First-principles data

At the PBEsol level, W4Co in I4/m shows a net moment of 0.33 μB per atom. According to LDA (VWN), a free-standing 2D crystal of CrSCl (two layers, turned 180°, Cl over Cl) has a net moment of 1.00 μB per atom. At the r2SCAN level, HfTiV6 in P4mm (1 + 1 superlattice) shows a density of 7.437 g/cm³, a mean distance to the nearest neighbour of 2.623 Å, a lattice constant a of 3.043 Å, a lattice constant c of 12.83 Å, a mean distance from Ti to its 13 nearest neighbours of 2.938 Å and a mean distance from Hf to its 13 nearest neighbours of 2.999 Å. At the LDA level, a free-standing 2D crystal of HfBiTe (two layers, parallel, Te over Hf) shows a work function of 4.89 eV. According to PET-OMat-S (machine-learned potential), Ti3Sb in Cmcm has a volume of 17.8 Å³ per atom. Experimentally, Ti3Sb (Pm-3n) has a volume of 17.76 Å³/atom (diffraction). At the r2SCAN+D3(BJ) level, MnS2 in P63/mmc (remark: doubtful: it relaxed to a cell whose proportions differ from the given one's by over 8%) shows a volume of 17.8 Å³ per atom. Experiment gives MnS2 (Pa-3) a volume of 18.76 Å³/atom (diffraction). At the r2SCAN+D3(BJ) level, a free-standing 2D crystal of Te2As2S (two layers, parallel, Te over As) shows an electron affinity of 3.94 eV. At the HSE06 level, scheelite-type ZrGeO4 shows a median energy of the optical transitions of 10.60 eV. At the HSEsol level, a free-standing 2D crystal of FeCl2 (two layers, parallel, Cl over Cl) (remark: doubtful: this k-mesh is coarse for a metal) shows a work function of 5.54 eV. At the PBEsol level, Cu2AgIn in Pmmn shows an energy of formation of 0.01 eV per atom. According to SCAN, Hf2Sn in I4/mmm has a density of states within about 0.4 eV of the Fermi level of 0.581 states/eV per atom. According to EV93, Ba2Sr2Pt2AuZn in P-6m2 (2 + 2 superlattice) has a calculated band gap of 0.00 eV. At the HSE06 level, SrY2Se2S2 in P2 (2 + 2 superlattice) shows a density of 4.035 g/cm³, a mean distance to the nearest neighbour of 2.803 Å, a lattice constant a of 6.910 Å, a lattice constant b of 8.208 Å, a lattice constant c of 7.420 Å and a β of the conventional cell of 107.6 °. According to PBEsol, Pd3Cu2Sb in Cmmm has a bulk modulus of 169 GPa. According to PBEsol, FeCoPt2Ni2 in P-6m2 (2 + 2 superlattice) has a density of 13.98 g/cm³, a mean distance to the nearest neighbour of 2.425 Å, a lattice constant a of 4.059 Å, a lattice constant c of 10.36 Å, a mean distance from Co to its 11 nearest neighbours of 2.566 Å and a mean distance from Fe to its 11 nearest neighbours of 2.576 Å. According to r2SCAN, BaSrCa2Ag2 in C2/m (2 + 2 superlattice) has a density of states within about 0.4 eV of the Fermi level of 0.857 states/eV per atom. According to r2SCAN, PdPtZn2O4 in R-3m (2 + 2 superlattice) has a density of 8.985 g/cm³, a mean distance to the nearest neighbour of 1.956 Å, a lattice constant a of 2.948 Å, a lattice constant c of 73.12 Å, a mean distance from Pd to its 2 nearest neighbours of 1.933 Å and a mean distance from Pt to its 2 nearest neighbours of 1.938 Å. According to r2SCAN, NbSnAs in P4/nmm has a volume of 20.0 Å³ per atom. At the HSE06 level, Ti3GeN in Cmcm shows a density of states within about 0.4 eV of the Fermi level of 0.385 states/eV per atom. According to r2SCAN, Ca2HfTiSb4 in P2/m (1 + 1 superlattice) has a density of 6.044 g/cm³, a mean distance to the nearest neighbour of 2.936 Å, a lattice constant a of 7.213 Å, a lattice constant b of 4.153 Å, a lattice constant c of 7.661 Å and a β of the conventional cell of 108.2 °. According to HSEsol, Cu2GeSSe2 in Cmc21 has an onset of strong absorption (10 per μm) of 1.606 eV, a reflectance at 589 nm of 29.02 %, a refractive index at 589 nm of 3.067, an extinction coefficient at 589 nm of 0.862, a refractive index at 193 nm of 2.199 and an extinction coefficient at 193 nm of 1.359. At the PET-MAD-S 1.6 (machine-learned potential) level, HfTiZr2Ta4Ge4 in P4mm (2 + 2 superlattice) shows an energy of formation of -0.63 eV per atom. At the PBEsol+D3(BJ) level, cubic KZnF3 (remark: doubtful: it includes the strain energy of another functional's geometry) shows an energy of formation of -2.58 eV per atom. At the LDA level, KNaIn2As2 in P21/m (2 + 2 superlattice) shows a calculated band gap of 0.26 eV.